Formula, Space group, Case, experimental value, Functional, Result
BaSrCuO3, Imm2, -2.25% biaxial strain in the (001) plane, -, PBEsol, unit cell dimension a 3.578 Å; b lattice parameter 3.938 Å; unit cell dimension c 12.95 Å; calculated density 6.122 g/cc; mean NN distance 2.158 Å; shortest O–neighbor distance in the first coordination shell 1.921 Å
tungsten molybdenum chromium nitride W3MoCrN5, P3m1, -, -, PBEsol, unit cell dimension a 2.823 Å; unit cell dimension c 14.02 Å; calculated density 13.21 g/cc; mean NN distance 2.133 Å; shortest W–neighbor distance in the first coordination shell 2.130 Å; maximum distance from W to its first-shell neighbors 2.199 Å
iron chromium silicide FeCrSi2, P21, +1.5% strain applied along the [100] axis, -, PBEsol, unit cell dimension a 4.561 Å; b lattice parameter 4.439 Å; unit cell dimension c 4.475 Å; calculated density 6.014 g/cc; mean NN distance 2.278 Å; shortest Si–neighbor distance in the first coordination shell 2.236 Å
In3P2As, P3m1, -, -, PBE, unit cell dimension a 4.267 Å; unit cell dimension c 10.46 Å; calculated density 4.846 g/cc; mean NN distance 2.596 Å
tin tungsten molybdenum sulfide SnW2MoS8, P3m1, -2% strain applied along the [11-20] axis, -, r²SCAN+D3(BJ), unit cell dimension a 3.268 Å; unit cell dimension c 24.65 Å; calculated density 6.193 g/cc; mean NN distance 2.435 Å; shortest W–neighbor distance in the first coordination shell 2.416 Å; maximum distance from W to its first-shell neighbors 2.436 Å
RbK3SeTe4, Imm2, (001)-plane biaxial strain: -1%, -, PBE, unit cell dimension a 10.20 Å; b lattice parameter 10.27 Å; unit cell dimension c 14.71 Å; calculated density 3.418 g/cc; mean NN distance 3.078 Å; shortest Rb–neighbor distance in the first coordination shell 3.527 Å
barium neodymium iron sulfide BaNd2FeS5, I4/mcm, -, -, PBE, unit cell dimension a 7.886 Å; unit cell dimension c 13.48 Å
MnP-type NiSi, -, (100)-plane biaxial strain: +1.2%, "NiSi (orthorhombic Pnma): a = 5.186, b = 3.331 Å (Pnma setting, powder XRD, on the paper's own axes); unstrained NiSi (Pnma): density = 5.93 g/cm³", PBE, unit cell dimension a 5.099 Å; b lattice parameter 3.430 Å; unit cell dimension c 5.670 Å; calculated density 5.812 g/cc; mean NN distance 2.292 Å; shortest Si–neighbor distance in the first coordination shell 2.292 Å
ZrNb2Co9, I4/mmm, -, -, PBE, unit cell dimension a 3.681 Å; unit cell dimension c 22.38 Å
GeSi2O6, C2, +1% strain applied along the [001] axis, -, PBEsol, unit cell dimension a 8.633 Å; b lattice parameter 4.918 Å; unit cell dimension c 5.560 Å; calculated density 3.163 g/cc; mean NN distance 1.639 Å; shortest Ge–neighbor distance in the first coordination shell 1.742 Å
W4SSe7, P3m1, -1% strain applied along the [11-20] axis, -, PBE+D3(BJ), unit cell dimension a 3.260 Å; unit cell dimension c 25.46 Å; calculated density 9.412 g/cc; mean NN distance 2.510 Å; shortest Se–neighbor distance in the first coordination shell 2.528 Å; maximum distance from Se to its first-shell neighbors 2.543 Å
DyGd2Au2Ga9 intermetallic, C2/m, -, -, PBE+U, unit cell dimension a 11.15 Å; b lattice parameter 12.43 Å; unit cell dimension c 4.270 Å; angle between the a and c axes of the conventional cell 112.1 deg
SnGe2SiO8, Pm, -1.5% uniaxial strain along [010], -, PBEsol, unit cell dimension a 4.461 Å; b lattice parameter 2.879 Å; unit cell dimension c 9.006 Å; calculated density 6.031 g/cc; mean NN distance 1.861 Å; shortest Si–neighbor distance in the first coordination shell 1.779 Å
barium titanium vanadium sulfide Ba2TiVS6, P-3m1, (0001)-plane biaxial strain: +2%, -, PBE, unit cell dimension a 6.923 Å; unit cell dimension c 5.624 Å; calculated density 4.025 g/cc; mean NN distance 2.597 Å; shortest Ba–neighbor distance in the first coordination shell 3.408 Å; maximum distance from Ba to its first-shell neighbors 3.538 Å
In8N5P3, P3m1, (0001)-plane biaxial strain: +3%, -, PBE, unit cell dimension a 3.910 Å; unit cell dimension c 24.34 Å; calculated density 5.573 g/cc; mean NN distance 2.291 Å; shortest In–neighbor distance in the first coordination shell 2.182 Å; maximum distance from In to its first-shell neighbors 2.561 Å
TiSi2O6, C2, -, -, PBEsol, unit cell dimension a 9.385 Å; b lattice parameter 4.960 Å; unit cell dimension c 5.680 Å; calculated density 2.513 g/cc; mean NN distance 1.642 Å; angle between the a and c axes of the conventional cell 91.36 deg